First-principles data

RbLiZnO₂ (rubidium lithium zinc oxide) (space group C2/m); r2SCAN; average volume per atom: 13.6 Å^3/atom
intermetallic ScRu₃Sn₂ (space group P3̄m1); PBEsol; average volume per atom: 16.0 Å^3/atom
Au2AgCuIn (space group R3m); PET-MAD-S 1.6 (machine-learned potential); average volume per atom: 17.5 Å^3/atom
ScCoGe (space group P-62m); MACE-MPA-0 (machine-learned potential); average volume per atom: 15.4 Å^3/atom
MgScGaSe₄ (magnesium scandium gallium selenide) (space group P222); r2SCAN; average volume per atom: 27.5 Å^3/atom
K₂PtSb₂ (potassium platinum antimonide) (space group Cmcm); r²SCAN+D3(BJ)-ATM; average volume per atom: 32.1 Å^3/atom
intermetallic TaNb₃Pt₅ (space group Imm2); r2SCAN; average volume per atom: 16.3 Å^3/atom
intermetallic PdNi (space group C2/m); MEAM (force field); average volume per atom: 13.1 Å^3/atom
In₂Sn₂O₇ (indium tin oxide) (space group C2/m); PBEsol; average volume per atom: 14.9 Å^3/atom
Cs₂AuCuSe₂ (cesium gold copper selenide) (space group C2/m); HSE06; average volume per atom: 39.5 Å^3/atom
Sn₄Se₄S (space group Cm); r2SCAN; average volume per atom: 27.0 Å^3/atom
CsRbIn2O2 (space group Cm); r2SCAN; average volume per atom: 26.7 Å^3/atom
MoSiC₂ (space group R3m); r2SCAN; average volume per atom: 11.6 Å^3/atom
intermetallic Pd₃Cu (space group P6₃/mmc); BEEF-vdW; average volume per atom: 15.0 Å^3/atom
YScIn4N6 (space group C2/m); r2SCAN; average volume per atom: 12.8 Å^3/atom
Sc₂Hf₂BiAs (scandium hafnium bismuth arsenide) (space group Imma); PET-OMAD-S (machine-learned potential); average volume per atom: 21.4 Å^3/atom
Ni₃PtCoFeV₂ (space group Imm2); r2SCAN; average volume per atom: 11.9 Å^3/atom
Co3Cu3Ni2 (space group P2/m); PBEsol; average volume per atom: 10.7 Å^3/atom
Ca2Pd5PtAl4 (space group Cmmm); SevenNet-0 (machine-learned potential); average volume per atom: 18.1 Å^3/atom
Al5P3Sb2 (space group Imm2); PET-OMat-S (machine-learned potential); average volume per atom: 24.2 Å^3/atom
stannite HgCu₂GeS₄; PBEsol; average volume per atom: 19.5 Å^3/atom [measured: volume 19.84 Å³/atom (diffraction)]
SnSSe (space group P6₃mc); CHGNet 0.3.0+D3(BJ) (machine-learned potential); average volume per atom: 23.5 Å^3/atom
TiCo3Ni5 (space group Imm2); EAM (force field); average volume per atom: 11.6 Å^3/atom
Al₃NiPt₂Zr₂Hf (space group Amm2); HSEsol; average volume per atom: 16.6 Å^3/atom
intermetallic MgHfZrZn (space group P4mm); PBEsol; average volume per atom: 19.6 Å^3/atom
InAl₂Si₃C₃N₃ (space group P31m); PBEsol; average volume per atom: 11.1 Å^3/atom
BaZn₂Si₂ (barium zinc silicide) (space group I4/mmm); r2SCAN; average volume per atom: 20.4 Å^3/atom
Ga₂Se₂Te (space group I4₁md); WC; average volume per atom: 28.4 Å^3/atom [measured: volume 28.26 Å³/atom (diffraction)]
Sr2TiSnO6 (space group Fm-3m); LDA; average volume per atom: 12.2 Å^3/atom
InAlSc₈Se₂S₄ (space group C2/m); r2SCAN; average volume per atom: 19.8 Å^3/atom
zircon-type HoPO₄; CHGNet 0.3.0 (machine-learned potential); average volume per atom: 12.1 Å^3/atom [measured: volume 11.86 Å³/atom (diffraction)]
In₃Hg₂Li₃Se₆S₂ (space group P1); r2SCAN; average volume per atom: 26.2 Å^3/atom